Calculated properties

At the PBEsol level, RbK₄CuBi₂ (space group R3̄m, no. 166) shows an elastic constant C13 of 4.23 GPa, an elastic constant C33 of 37.51 GPa, an elastic constant C44 of 0.93 GPa and a Poisson's ratio (Hill average) of 0.364.

At the PBEsol level, rock-salt hafnium mononitride (space group Fm3̄m, no. 225) shows a calculated band gap of 0.00 eV. When it is measured, the band gap is 0 eV (a metal, no gap).

According to PBEsol, Ru₂Co₂Ni (space group I4mm, no. 107) has a transverse speed of sound in a polycrystal of 3.729 km/s and an elastic Debye temperature of 545.9 K.

At the HISS level, Pd2Si (space group P-62m) (-3% biaxial strain in the (11-20) plane) shows a volume of 13.6 Å³ per atom. When unstrained Pd2Si (P-62m) is measured, the volume is 13.94 Å³/atom (diffraction).

According to M06-HF, CuPN₂ (space group I4̄2d, no. 122) has a calculated band gap of 10.17 eV.

At the r2SCAN level, Lu₂Pd₅PtSi (space group Cm, no. 8) shows a mean distance from the Lu site to its 15 nearest neighbours of 3.136 Å.

At the PET-OMat-S (machine-learned potential) level, Pd3Pt3Ge8 (space group Pm) (Pm order with 50% unlike pairs) shows a volume of 18.2 Å³ per atom.

According to PET-MAD-S 1.6 (machine-learned potential), ZnTiGa₂ (space group P4/mmm, no. 123) has a bulk modulus of 89 GPa.

At the G0W0+BSE level, Cs₃ClBr₂ (space group P3̄m1, no. 164) shows a binding energy of the lowest direct exciton of 0.946 eV, an energy of the lowest bright exciton of 6.445 eV and a refractive index at 589 nm with excitons of 1.620.

According to MACE-MPA-0 (machine-learned potential), Sr2CdO2I2 (space group C2/m) has a lowest optical phonon at the zone centre (negative if imaginary) of 48.86 cm⁻¹.

According to GFN1-xTB (tight binding), NbMoS4 (space group R3m) (+3% shear strain between [11-20] and [1-100]) has a density of states within about 0.2 eV of the Fermi level of 0.736 states/eV per atom.

According to PBEsol, Li₂YAsO₄ (space group P2/m, no. 10) has an onset of strong absorption (10 per μm) of 3.632 eV, a reflectance at 589 nm of 20.43 %, a refractive index at 589 nm of 2.649, an extinction coefficient at 589 nm of 0.003, a refractive index at 193 nm of 2.041 and an extinction coefficient at 193 nm of 1.696.

At the PBEsol level, InAs₄Al₂N₇ (space group R3m, no. 160) shows a density of 4.643 g/cm³, a mean distance to the nearest neighbour of 1.969 Å, a lattice constant a of 3.188 Å, a lattice constant c of 69.04 Å and a mean distance from the As site to its 4 nearest neighbours of 2.215 Å.

According to HSE06, YPdAl₅ (space group P4/mmm, no. 123) has a formation energy of -0.61 eV per atom.

According to r2SCANh, Ag₂CdSiS₂Se₂ (space group C2, no. 5) has a calculated band gap of 1.70 eV.

According to r2SCAN+D3(BJ), MgIn2SnO6 (space group P-3m1) (on the lattice of MgGa2SnO6) has a median energy of the optical transitions of 8.587 eV.